First-principles data

At the HSE06 hybrid DFT level, a neutral La-site vacancy in ZrLa<sub>3</sub>Sb<sub>5</sub> [P6<sub>3</sub>/mcm] (supercell size: 36 atoms, reference: pure elements) (remark: doubtful: it includes the strain energy of another functional's geometry) shows a formation energy E<sub>f</sub> of 4.7 eV.
According to DFT (PBEsol), a Cr dopant on a W site in 2H-WTe<sub>2</sub> [P6<sub>3</sub>/mmc] (on 1 of 8 sublattice sites) has a computed width of the largest electronic gap close to E<sub>F</sub> of 0.615 eV and a computed electronic gap between occupied and empty levels of 0.615 eV. Experimentally, WTe2 (1T' monolayer, Pmn21) has a band gap of 0.06 eV (monolayer, film, ARPES).
At the DFT (PBEsol) level, a Co<sub>2</sub>Sc<sub>2</sub>Si(100) slab [Immm] (7.5-Å-thick slab) shows a work function φ of 3.8 eV.
At the PET-OMat-S (machine-learned potential) level, Cu<sub>4</sub>Pd<sub>4</sub>Pt [I4/mmm] (remark: without LO-TO splitting) shows a maximum zone-center phonon frequency (no LO-TO splitting) of 202 cm-1.
According to WC, a Sn<sub>4</sub>CdSe<sub>5</sub>(100) slab [I4/m] (18.6-Å-thick slab) (remark: doubtful: the cells may differ in a second way, such as a distortion that only some of them made, so their differences needn't come from the stated change) has a computed bandgap energy of 0.5 eV.
According to HSE06 hybrid DFT, NbMo<sub>2</sub>VO<sub>8</sub> [Cmmm] (remark: not the ground state) has a near-Fermi-level density of states (DOS, window half-width ≈ 0.4 eV) of 0.124 states/eV per atom, a spin polarization near the Fermi level of -4.44 % and a maximum site-projected spin moment of 1.496 Bohr magnetons.
According to HSE06 hybrid DFT, Ni<sub>8</sub>Fe<sub>3</sub>Mn [Fmmm] has a near-Fermi-level density of states (DOS, window half-width ≈ 0.4 eV) of 0.328 states/eV per atom, a spin polarization near the Fermi level of -33.94 % and a maximum site-projected spin moment of 3.943 Bohr magnetons.
According to r²SCAN+D3(BJ)-ATM, an Al<sub>2</sub>CuRu<sub>3</sub>(10-10) slab [P-3m1] (3.6-Å-thick slab) has a near-Fermi-level density of states (DOS, window half-width ≈ 0.2 eV) of 1.182 states/eV per atom.